DFT results

PET-OMAD-S (machine-learned potential) run on L12 AuCu3 finished: volume = 12.8 A^3/atom [experimental value: volume = 13.08 Å³/atom (diffraction)]
PET-OMAD-S (machine-learned potential) run on hexagonal Nb4C3Hf in P6_3/mmc, #194, under biaxial strain of +3% in the (0001) plane finished: volume = 14.0 A^3/atom
PBEsol run on rhombohedral Y2O3 in R-3c, #167 finished: volume = 14.3 A^3/atom [experimental value: Y2O3 (Ia-3): volume = 14.90 Å³/atom (295 K, diffraction)]
PBEsol run on rhombohedral CdRb2Se2O6 in R-3m, #166 finished: volume = 17.1 A^3/atom [experimental value: volume = 17.07 Å³/atom (298 K, diffraction)]
GFN1-xTB (tight binding) run on rhombohedral ordered Sn0.2Si0.8C in R3m, #160, under biaxial strain of -0.5% in the (0001) plane finished: volume = 11.6 A^3/atom
MACE-MPA-0 (machine-learned potential) run on trigonal SnInAgCu in P3m1, #156, under biaxial strain of +3% in the (10-10) plane finished: volume = 23.0 A^3/atom
PBE run on orthorhombic VTiO4 in Pmmm, #47, under biaxial strain of -1% in the (001) plane finished: volume = 10.2 A^3/atom
PBE run on orthorhombic ScKBr4 in Cmmm, #65 finished: volume = 36.9 A^3/atom
PET-MAD-S 1.6+D3(BJ) (machine-learned potential) run on cubic HgF2, at 2.5 gigapascals finished: volume = 13.8 A^3/atom [experimental value: HgF2 (Fm-3m) at ambient pressure: volume = 14.17 Å³/atom (diffraction)]
EAM (force field) run on TiMo in Cmmm, at 8 GPa (remark: doubtful: it relaxed to a cell whose proportions differ from the given one's by over 8%) finished: volume = 15.8 A^3/atom
WC run on tetragonal CdSrPF in P4/nmm, #129 finished: volume = 19.5 A^3/atom
LDA run on K2Sn2Se5 in C2/c finished: volume = 28.2 A^3/atom
PET-OMat-S (machine-learned potential) run on AgCuCl2 in R-3m finished: volume = 19.1 A^3/atom
r2SCAN run on hexagonal YbC6 in P6_3/mmc, #194 finished: volume = 10.2 A^3/atom
PET-OMat-S (machine-learned potential) run on LaAgOS in P3m1, +1.6% biaxial strain in the (0001) plane finished: volume = 22.9 A^3/atom [experimental value: unstrained LaAgOS (P4/nmm): volume = 18.53 Å³/atom (diffraction)]
PBEsol run on fcc Ir in Fm-3m finished: volume = 14.1 A^3/atom [experimental value: volume = 14.15 Å³/atom (diffraction)]
PBE run on Si in Pm-3m, at 5 GPa finished: volume = 15.5 A^3/atom [experimental value: Si (Fd-3m) at ambient pressure: volume = 20.02 Å³/atom (298 K, diffraction)]
PBE run on B1 HfC finished: volume = 12.6 A^3/atom
MACE-MPA-0+D3(BJ) (machine-learned potential) run on PbTiO2Se in P4/mmm finished: volume = 16.2 A^3/atom
PBE run on orthorhombic Sn8AuPd in C222, #21, at 8 gigapascals finished: volume = 23.0 A^3/atom
PBE run on rhombohedral ErLiSe2 in R-3m, #166, under biaxial strain of -1.2% in the (0001) plane finished: volume = 22.8 A^3/atom
PBE run on rhombohedral WLi8O6 in R-3, #148 finished: volume = 8.7 A^3/atom
PBE run on orthorhombic Sn2Fe2Mn2Pr in Pnnm, #58 finished: volume = 18.5 A^3/atom
PBEsol run on rhombohedral ordered SnS0.5Se0.5 in R-3m, #166 finished: volume = 24.9 A^3/atom
PBE run on orthorhombic NiSrOTe in Cmcm, #63, at 4 gigapascals finished: volume = 20.6 A^3/atom
MACE-MPA-0 (machine-learned potential) run on Fe3PtNi8 in Pmmm, +3% biaxial strain in the (001) plane finished: volume = 11.9 A^3/atom
LDA run on orthorhombic CoB in Cmcm, #63, uniaxially strained by -1.2% along [100] finished: volume = 7.4 A^3/atom [experimental value: unstrained CoB (Pnma): volume = 7.86 Å³/atom (diffraction)]
PBE run on α-quartz SiO2 in P3221, -0.8% biaxial strain in the (0001) plane finished: volume = 13.2 A^3/atom [experimental value: unstrained SiO2 (P3221): volume = 13.03 Å³/atom (diffraction)]
r2SCAN run on Nb2CIn MAX phase in P6_3/mmc, #194 finished: volume = 15.8 A^3/atom
SevenNet-0 (machine-learned potential) run on Na2TaNbO6 in P4/mmm finished: volume = 12.8 A^3/atom
LDA run on tetragonal WN in I4/mmm, #139, under biaxial strain of +2.4% in the (001) plane finished: volume = 11.6 A^3/atom [experimental value: unstrained WN (P-6m2): volume = 10.23 Å³/atom (diffraction)]
SevenNet-l3i5 (machine-learned potential) run on tetragonal BaFCl in P4/nmm, #129 finished: volume = 24.3 A^3/atom [experimental value: volume = 23.25 Å³/atom (diffraction)]